DFT results

With DFT (LDA), we obtain for ordered Na0.5Li2.5Bi (P3m1) a formation energy from the elements of -0.54 eV per atom.
Calculations on rhombohedral perovskite lanthanum aluminate with MACE-MPA-0 (machine-learned potential) yield a formation energy from the elements of -3.47 eV per atom. When it is measured, the formation enthalpy is -1801.6 kJ/mol (perovskite, 298 K).
With DFT-PBEsol, we obtain for GeSiO4 (P21/c) (-1% uniaxial strain along [001]) a directionally averaged hole effective mass (harmonic mean) of 1.284 m_0, a strain-induced change in total energy of 0.790 meV per atom and a σ (uniaxial, tension positive) of -2.894 GPa.
Calculations on AuAgK4SbAs (Cm) (+1.5% equibiaxial strain in (001), other strain components zero) with B3PW91 yield a computed smallest valence-to-conduction band gap at the same k-point of 2.176 eV.
With MACE-MPA-0 (machine-learned potential), we obtain for AlB2As2P (P3m1) (remark: without LO-TO splitting) a highest Γ-point phonon frequency of 569 cm⁻¹.
Calculations on ordered Sn0.3Ge0.7 (R3m) with DFT-PBEsol yield an average volume per atom of 26.9 Å³ per atom.
With DFT-PBE, we obtain for gallium vanadate (GaVO4) (Pmc2_1) (-1% (001) biaxial strain) a computed smallest valence-to-conduction band gap at the same k-point of 1.452 eV.
Calculations on delafossite TaAgN2 (R-3m) (+1% (0001) biaxial strain) with DFT-r2SCAN yield an average volume per atom of 13.7 Å³ per atom.
With DFT-PBE, we obtain for Fe2VP2 (Pbcm) an average volume per atom of 11.3 Å³ per atom.
With DFT-r2SCAN, we obtain for AlInYN3 (P3m1) a softest optical mode frequency at q = 0 (negative if unstable) of 108.4 cm⁻¹ and an average electronic part of the relative permittivity of 7.355.
Calculations on In3P2As (Imm2) ([100] axis strained uniaxially by +4.5%) with GFN1-xTB (tight binding) yield a strain-induced change in total energy of 9.920 meV per atom and a σ (uniaxial, tension positive) of 2.637 GPa.
Calculations on rock-salt InN (Fm-3m) (on the lattice of ZrN) with PET-OMat-S (machine-learned potential) (remark: without LO-TO splitting) yield a highest Γ-point phonon frequency of 325 cm⁻¹. As measured, InN (F-43m) has a highest zone-centre phonon of 457 cm⁻¹ (film, Raman scattering).
Calculations on Ta2AgNaO6 (R3) (at 2 GPa) with DFT-PBE yield an average electron effective mass of 0.47 m_0.
With SevenNet-l3i5 (machine-learned potential), we obtain for ordered ScGa0.5Al0.5O3 (P-6m2) ([1-100] axis strained uniaxially by -0.75%) a strain-induced change in total energy of 0.372 meV per atom and a σ (uniaxial, tension positive) of -1.447 GPa.
With optB88-vdW, we obtain for AlSnCoRu (P4mm) (remark: doubtful: it includes the strain energy of another functional's geometry) a formation energy from the elements of -0.18 eV per atom.
With DFT-PBE, we obtain for Sn2GeSi4 (R3m) (+0.5% biaxial strain in the (0001) plane) a (0001) out-of-plane strain of -0.201 %.
Calculations on ZrHf2Se6 (P-3m1) (+0.8% (0001) biaxial strain) with PBE+D3(BJ) yield a computed smallest valence-to-conduction band gap at the same k-point of 0.950 eV.
With PET-OMat-S (machine-learned potential), we obtain for PtNi3Ge4 (P4/mmm) (remark: without LO-TO splitting) a highest Γ-point phonon frequency of 201 cm⁻¹.
Calculations on MgCdZn2O4 (P3m1) (-0.75% biaxial strain in the (0001) plane) with DFT-PBEsol yield a unit cell dimension a of 3.291 angstrom, a c of 10.90 angstrom, a ρ of 5.384 g cm⁻³, a mean nearest-neighbour (NN) spacing of 1.988 angstrom, a shortest Mg–X distance (X in the first shell) of 1.971 angstrom and a first-shell Mg bond distance (max.) of 1.986 angstrom.
Calculations on Al3GaSc2N6 (C2/m) with PET-OMat-S (machine-learned potential) yield a bulk modulus B_0 of 219 GPa.
With DFT-PBE, we obtain for Sr4AlNbO8 (C2/m) an average Nb-site bond length (6 nearest neighbors) of 1.984 angstrom.
With DFT-r2SCAN, we obtain for ordered Nb0.5Ta0.5SSe (P3m1) an electronic density of states near the Fermi level (within about 0.2 eV) of 0.798 states/eV per atom.
Calculations on Sn5MgO6 (Cm) with PBE+D3(BJ) yield a formation energy from the elements of -1.52 eV per atom.
Calculations on HgCs2PBr6 (P4/mmm) with DFT-PBEsol yield a computed band gap of 0.00 eV.
With DFT-PBEsol, we obtain for NiFe2Mn3 (Pmm2) (remark: doubtful) a formation energy from the elements of -0.02 eV per atom.
Calculations on NbSi3CGe3 (R3m) with PET-OMat-S (machine-learned potential) yield an elastic stiffness c44 of 22.59 GPa, a Poisson's ratio (Voigt–Reuss–Hill average) of 0.393, a speed of sound (longitudinal, polycrystalline) of 4.793 km s⁻¹, a transverse sound velocity v_t of the polycrystalline aggregate of 2.016 km s⁻¹ and a Debye temperature from elastic constants of 255.8 K.
Calculations on Cu2AsBr (P3m1) (+3% [11-20] uniaxial strain, lateral dimensions fixed) with DFT-PBEsol yield an electronic density of states near the Fermi level (within about 0.2 eV) of 0.361 states/eV per atom, a Fermi velocity averaged over the Fermi surface of 5.024 10⁵ m/s, a strain-induced change in total energy of 3.042 meV per atom and a σ (uniaxial, tension positive) of 1.647 GPa.
With DFT-PBEsol, we obtain for Ta2Cr2CN3 (C2/m) a ρ of 11.55 g cm⁻³, a mean nearest-neighbour (NN) spacing of 2.062 angstrom, a unit cell dimension a of 11.60 angstrom, a b-axis length of 2.885 angstrom, a c of 4.896 angstrom and an interaxial angle β in the conventional cell of 114.1 °.
Calculations on PdAg2P2O7 (C2/c) (+1% (010) biaxial strain) with DFT-PBE yield a first-shell O bond distance (max.) of 1.626 angstrom and a (010) out-of-plane strain of -1.579 %.
With DFT-PBEsol, we obtain for AgCaO2 (Cmme) ([001] axis strained uniaxially by -1.2%) an electronic density of states near the Fermi level (within about 0.2 eV) of 0.189 states/eV per atom, a strain-induced change in total energy of 0.793 meV per atom and a σ (uniaxial, tension positive) of -1.379 GPa.
Calculations on Pb4GeSeTe4 (R3m) with PBE0 yield a computed band gap of 1.31 eV.
Calculations on ZnNi4O5 (Immm) (+2% (001) biaxial strain) with rigid-ion Morse (force field) yield an average volume per atom of 9.4 Å³ per atom.